DFT results

We ran SevenNet-l3i5 (machine-learned potential) on Ni5Pt3Ge3Si5 [Pm, monoclinic] and found that its lowest zone-centre optic mode frequency (negative when imaginary) is 47.24 cm-1.

We ran MACE-MPA-0 (machine-learned potential) on ferruccite (NaBF4) (applied [010]–[001] shear of +3.6%) and found that its energy relative to the unstrained structure is 0.560 meV per atom and its shear stress τ is 0.395 GPa.

When ordered MnSe0.5Te0.5 [P-6m2, hexagonal] (biaxial ε∥ = +1%, (11-20) plane) is calculated with r2SCAN, the maximum atom-resolved spin moment is 4.163 μB.

We ran MS2 on a 2D sheet of GaTe and found that its E_vac − E_CBM is 3.74 eV.

When PbSi2CGe2 [P3m1, trigonal] is calculated with PBE, the volumetric mass density is 6.133 g/cm^3, the ⟨dNN⟩ is 2.305 Å, the lattice parameter along the a axis is 3.251 Å, the c-axis length is 12.44 Å and the average Pb-site bond length (4 nearest neighbors) is 3.229 Å.

We ran PBEsol on zinc-blende BP [F-43m, cubic] and found that its calculated energy band gap is 1.12 eV. In experiments on it, the band gap is 2.0 eV (adamantine, 300 K).

When Zr3Si3P8 [P-6] (at 20 GPa) is calculated with PBEsol, the volumetric mass density is 4.928 g/cm^3, the ⟨dNN⟩ is 2.285 Å, the minimum first-shell coordination distance d_min of P is 2.073 Å, the longest P–X distance (X = first-shell neighbor) is 3.217 Å and the ΔV/V0 is -22.09 %.

When β-Co is calculated with PBE, the elastic stiffness coefficient c12 is 184.8 GPa, the elastic stiffness coefficient c44 is 144.0 GPa, the maximum atom-resolved spin moment is 1.687 μB, the Poisson's ratio νH in the Hill approximation is 0.305, the longitudinal wave velocity of the polycrystalline aggregate is 6.302 km s⁻¹ and the speed of sound (shear waves, polycrystal) is 3.336 km s⁻¹. Measurements on Co (Fm-3m) find a C12 of 160 GPa (298 K), a C44 of 92 GPa (298 K) and a Poisson's ratio of 0.337 (β (fcc), 298 K). Measurements on Co (P63/mmc) find a longitudinal speed of sound of 5.73 km/s (298 K) and a transverse speed of sound of 3.04 km/s. Measurements on Co (cubic close-packed (fcc), nanocrystalline, Fm-3m) find an ordered moment of 1.8 μB (film, 21.6 nm, for Co, 300 K, SQUID magnetometry).

When InGaTe2 [P-6m2] is calculated with PBE+D3(BJ), the compression modulus is 25 GPa.

When trilayer nickelate Ni3La4O8 (+2% biaxial strain parallel to (100), zero out-of-plane strain) is calculated with PBE (remark: doubtful), the total magnetic moment per atom is 0.13 μB per atom.

When Sn2Zn3Cu [Pmm2, orthorhombic] (biaxial ε∥ = +0.5%, (100) plane) is calculated with PBEsol, the longest Cu–X distance (X = first-shell neighbor) is 2.894 Å and the ε⊥ (normal to the (100) plane) is -0.288 %.

We ran EAM (force field) on MoTi [Cmmm, orthorhombic] (remark: doubtful: it relaxed to a cell whose proportions differ from the given one's by over 8%) and found that its Hill shear modulus is 74.22 GPa and its Young's modulus (Voigt–Reuss–Hill average) is 193.9 GPa.

When MoTiC [P3m1, trigonal] is calculated with PET-OMat-S (machine-learned potential), the average volume per atom is 12.7 Å³/atom.

We ran PBE on Sr2ZrSnO6 [P4/mmm] and found that its me* is 0.31 m_0.

We ran LDA on alpha-Sn [Fd-3m, cubic] (under 0.5 GPa) (remark: doubtful) and found that its enthalpy with the Pm-3m phase taken as zero is -10.86 meV per atom.

We ran GFN1-xTB (tight binding) on Si3Ge2Sn [Imm2, orthorhombic] (remark: without LO-TO splitting) and found that its maximum zone-center phonon frequency (no LO-TO splitting) is 418 cm-1.

We ran AM05 on chalcopyrite ZnGeAs2 (remark: doubtful: it includes the strain energy of another functional's geometry) and found that its formation energy from the elements is -0.13 eV/atom. In the lab, it shows a formation enthalpy of -73.2 kJ/mol, or -0.19 eV/atom.

When TaSiCSn [Pmm2, orthorhombic] is calculated with LAK (remark: doubtful), the density of states within about 0.2 eV of the Fermi energy is 0.552 states/eV per atom and the Fermi velocity averaged over the Fermi surface is 3.283 10⁵ m/s.

When B2 HgLa is calculated with r2SCAN, the average volume per atom is 29.7 Å³/atom. Experiment gives HgLa (Pm-3m) a volume of 28.85 Å³/atom (diffraction).

When BiLiO3 [R-3c, rhombohedral] is calculated with MACE-MPA-0 (machine-learned potential), the average volume per atom is 12.5 Å³/atom.

When NaSb [P4/mmm, tetragonal] is calculated with rSCAN (remark: doubtful), the density of states within about 0.2 eV of the Fermi energy is 0.310 states/eV per atom.

We ran rev-vdW-DF2 on TaMoTe4 [P-6m2, hexagonal] (+2% biaxial strain parallel to (0001), zero out-of-plane strain) (remark: doubtful) and found that its energy relative to the unstrained structure is 8.950 meV per atom.

We ran PET-OMat-S (machine-learned potential) on VMnSr2O6 [P4/mmm, tetragonal] and found that its average volume per atom is 12.0 Å³/atom.

When face-centered cubic W is calculated with LAK, the density of states within about 0.2 eV of the Fermi energy is 1.193 states/eV per atom and the Fermi velocity averaged over the Fermi surface is 4.442 10⁵ m/s.